Simulation summary

Ga7AlSb2As6 (space group R3) was studied in PET-OMAD-S (machine-learned potential), where its elastic tensor component C44 equals 32.06 GPa, its VRH Poisson's ratio equals 0.259, its empirical-model Hv equals 4.893 GPa, its polycrystalline longitudinal sound velocity equals 4.189 km/s, its vt (polycrystal) equals 2.390 km/s and its elastic-constant Debye temperature TD equals 281.8 K.

Within SevenNet-0 (machine-learned potential), Ni2CoInBi (space group P3m1) (remark: doubtful: it relaxed to a cell whose proportions differ from the given one's by over 8%) is found to have a shear modulus (VRH average) of 17.01 GPa, a VRH Young's modulus of 47.47 GPa, an elastic tensor component C11 of 114.1 GPa, an elastic tensor component C12 of 77.56 GPa, an elastic tensor component C13 of 59.22 GPa and an elastic tensor component C33 of 81.94 GPa.

Within r²SCAN, tetragonal GeO2 (remark: without LO-TO splitting) is found to have an ω_max(Γ) of 855 cm^-1. In the lab, it shows a highest zone-centre phonon of 873 cm⁻¹ (rutile-type, 300 K, micro-Raman spectroscopy).

PbHg3Se2Te2 (space group Cm) was studied in PW91, where its hole effective mass (harmonic mean over directions) equals 0.678 m0.

Within PET-OMat-S+D3(BJ) (machine-learned potential), Cu2InGaO4 (space group Pnnm) (+2% biaxial strain in the (100) plane) is found to have a V/N of 13 Å³/atom.

Within PET-OMAD-S (machine-learned potential), MoP (space group P-6m2) (remark: without LO-TO splitting) is found to have an ω_max(Γ) of 401 cm^-1. Experiment gives it a highest zone-centre phonon of 409 cm⁻¹ (single crystal, Raman at room temperature).

Within PBE+D3(BJ), CdHgBr2I2 (space group P-4m2) (+3% biaxial strain in the (001) plane, other dimensions held) (remark: without LO-TO splitting) is found to have an ω_max(Γ) of 158 cm^-1.

Within PBE+D3(BJ), WVS3Se (space group P3m1) (+2% uniaxial strain along [11-20]) is found to have a length of lattice vector a of 3.182 angstrom, a c of 12.07 angstrom, a theoretical density of 6.356 g/cm³, an average nearest-neighbor distance ⟨dNN⟩ of 2.389 angstrom, a shortest S nearest-neighbour distance of 2.322 angstrom and a longest S–neighbour distance in the first coordination sphere of 2.423 angstrom.